Simulation summary

Task: estimate the r²SCANh result for Ba₂Nb₂TeO₁₀ (Pbca, no. 61).
Answer: static dielectric constant ε0 16

Task: estimate the r²SCANh result for chalcopyrite CdSiAs2 (I-42d).
Answer: static dielectric constant ε0 13

Task: estimate the r²SCAN result for HfSiO4 (I41/amd).
Answer: static dielectric constant ε0 11
When HfSiO4 (I41/amd) is measured, the static permittivity is 9.71 (powder, LCR meter at 1 MHz).

Task: estimate the r²SCAN result for Ca₃GaN₃ (P6₃/m, no. 176).
Answer: static dielectric constant ε0 14

Q: What does r²SCAN+U, with HSE06's ε∞ give for CuNb₂O₆ (Pbcn, no. 60)?
A: The static dielectric constant ε0 is 23.
Experimentally, CuNb2O6 (phase not stated) has a static permittivity of 17.1 (ceramic, at microwave frequencies).

Task: estimate the r²SCAN, with HSE06's ε∞ result for Y₃CoO₆ (Cmc2₁, no. 36).
Answer: static dielectric constant ε0 15

Q: What does HSEsol give for chalcopyrite MgSnAs₂?
A: The static dielectric constant ε0 is 12.

Task: estimate the HSE06 result for Zn₂GeO₄ (Pnma, no. 62).
Answer: static dielectric constant ε0 7
When Zn2GeO4 (R-3) is measured, the static permittivity is 7.02 (polycrystal, infrared dispersion analysis).